Simulation summary

| Compound | Symmetry | Case | Functional | Remark | Result | experiment |
|---|---|---|---|---|---|---|
| Ge4SSe2Te | Pm | +1.5% uniaxial strain along [100] | DFT (LDA) | - | V/N 22.6 Å³ per atom | - |
| V2SrO6 | Fm-3m, cubic | - | PET-MAD-S 1.6+D3(BJ) (machine-learned potential) | without LO-TO splitting | maximum zone-center phonon frequency (no LO-TO splitting) 876 cm^-1 | - |
| CaF2-type NiSi2 | - | - | SevenNet-0 (machine-learned potential) | - | V/N 13.4 Å³ per atom | volume 13.17 Å³/atom (diffraction) |
| tetragonal TiPbO3 | - | biaxial ε_∥ = +0.8%, (001) plane | DFT (PBE) | doubtful: it relaxed to a cell whose proportions differ from the given one's by over 8% | lowest q = 0 optical phonon frequency ν_opt (minus sign if imaginary) 96.71 cm^-1 | - |